GFN1-xTB (tight binding) gives ordered Ga₁.₅Al₀.₅O₃ in Cm (6 GPa) a volume of 10.6 Å³ per atom.

PBEsol predicts that ordered Cd₀.₅Hg₀.₅O in P4/mmm has a volume of 13.7 Å³ per atom. In the lab, Cd0.5Hg0.5O (C2/m) shows a volume of 15.04 Å³/atom (diffraction).

r2SCAN predicts that ScTaSnAs in Pmmn has a formation energy of -0.45 eV per atom.

PET-OMat-S (machine-learned potential) gives ordered W₀.₆Mo₀.₄ in Fmmm ((001) biaxial strain, ε = -1%) a volume of 15.8 Å³ per atom.

PBEsol0 predicts that MgZn3O4 in P3m1 (+3% uniaxial strain along [0001]) has a calculated smallest direct gap of 3.453 eV. Experimentally, Mg0.25Zn0.75O (alloy, wurtzite, P63mc) has a band gap of 3.8 eV (film, 300 K, optical absorption).

PBEsol gives WSnS4 in Cmmm (at 3 GPa) a density of states within about 0.2 eV of the Fermi level of 0.442 states/eV per atom.

LDA gives AlIn₂Sb₂As in P3m1 a formation energy of -0.17 eV per atom.

PBEsol gives In2Ga2AlP5 in Cm (+2% biaxial strain in the (010) plane) a volume of 22.7 Å³ per atom.

PBE+D3(BJ) gives ordered In₀.₇₅Ga₀.₂₅Se in Cm ([010] axis strained by +3.6%, remaining dimensions unchanged) a lowest optical phonon at the zone centre (negative if imaginary) of 40.56 cm⁻¹.

r2SCAN gives Pb₂Ag₅O₆ in P-31m a volume of 15.3 Å³ per atom. Experiment gives it a volume of 15.13 Å³/atom (diffraction).

r2SCAN gives LaAlMnO5 in P31 a largest spin moment on one atom of 2.790 μB.

PBEsol predicts that Al₆AgAuLa₂ in P4mm (uniaxial strain ∥ [010]: -2%) has a calculated band gap of 0.00 eV.

SevenNet-l3i5 (machine-learned potential) predicts that Cs2TlBiBr6 in Fm-3m has a formation energy of -1.32 eV per atom.

PBEsol gives ordered Ga₀.₇₅Al₀.₂₅N in R-3m an elastic constant C33 of 554.1 GPa, an elastic constant C44 of 141.5 GPa, a Poisson's ratio (Hill average) of 0.219, a longitudinal speed of sound in a polycrystal of 8.331 km/s, a transverse speed of sound in a polycrystal of 4.995 km/s and an elastic Debye temperature of 787.6 K.

PBEsol predicts that bcc barium has a density of 3.926 g/cm³, a mean distance to the nearest neighbour of 4.226 Å, a lattice constant a of 4.879 Å and a mean distance from the Ba site to its 8 nearest neighbours of 4.226 Å. As measured, it has a density of 3.6 g/cm³ (bcc, 293 K) and a = 5.03 Å (bcc).

MACE-MPA-0 (machine-learned potential) gives ordered MnP₀.₅As₀.₅ in Pmn2₁ ((001) biaxial strain, ε = +1.5%) an energy relative to the unstrained cell of 3.653 meV/atom and a mean in-plane stress, positive in tension of 2.916 GPa.

PBE predicts that barium lanthanum indate in I4mm has an electron effective mass of 0.68 electron masses.

SevenNet-l3i5 (machine-learned potential) gives Ca₄MnS₅ in P-6m2 a lowest optical phonon at the zone centre (negative if imaginary) of 34.78 cm⁻¹.

MACE-MPA-0+D3(BJ) (machine-learned potential) gives VTi₃O₈ in Cm a shear modulus (Hill average) of 54.47 GPa, a Young's modulus (Hill average) of 147.0 GPa, a Poisson's ratio (Hill average) of 0.350, a longitudinal speed of sound in a polycrystal of 7.967 km/s, a transverse speed of sound in a polycrystal of 3.832 km/s and an elastic Debye temperature of 559.7 K.

PBE gives caesium sulfide in Fm-3m a volume of 46.4 Å³ per atom. Measurements on Cs2S (Pnma) find a volume of 39.93 Å³/atom (diffraction).

PBE predicts that DyGaO3 in R3c has a volume of 11.8 Å³ per atom.

PBE+D3(BJ) gives 4H-zinc sulphide in P6₃mc a calculated band gap of 2.41 eV. In the lab, it shows a band gap of 3.85 eV (4H).

LDA gives Co₃Ru₃MoTa in Pm a density of states within about 0.2 eV of the Fermi level of 0.946 states/eV per atom.

PBEsol gives inverse perovskite PbCa₃O a lowest optical phonon at the zone centre (negative if imaginary) of 100.7 cm⁻¹.

rSCAN predicts that AlBN₂ in P-6m2 has a calculated smallest direct gap of 2.868 eV.

LDA predicts that K2AgAlCl6 in Fm-3m has a Poisson's ratio (Hill average) of 0.360, a longitudinal speed of sound in a polycrystal of 4.468 km/s, a transverse speed of sound in a polycrystal of 2.086 km/s and an elastic Debye temperature of 245.3 K.

PBEsol predicts that ordered In₀.₂Ga₀.₄Al₀.₄P in R3m ((11-20) biaxial strain, ε = +1.5%) has a calculated band gap of 0.99 eV.

PBEsol predicts that Ti2W2Cu in Cm (+1% uniaxial strain along [010]) has a density of states within about 0.2 eV of the Fermi level of 1.017 states/eV per atom, an energy relative to the unstrained cell of 0.467 meV/atom and a uniaxial stress, positive in tension of 1.188 GPa.

PBE+D3 predicts that wurtzite cadmium sulphide in P6₃mc has an electron effective mass of 0.12 electron masses. Measurements on CdS (P63mc) find an electron mass of 0.21 m_e (hexagonal).

PBE gives InSbSeTe₂ in Imm2 a calculated band gap of 0.00 eV.

r2SCAN predicts that 2H-cuprous aluminate in P6₃/mmc ((0001) biaxial strain, ε = +1.2%) has a static dielectric constant of 9.1. When unstrained CuAlO2 (R-3m) is measured, the static permittivity is 5.5 (single crystal, along c, polarized infrared reflectance).

PET-OMat-S (machine-learned potential) gives Bi3ZnN in Pm-3m a formation energy of 0.58 eV per atom.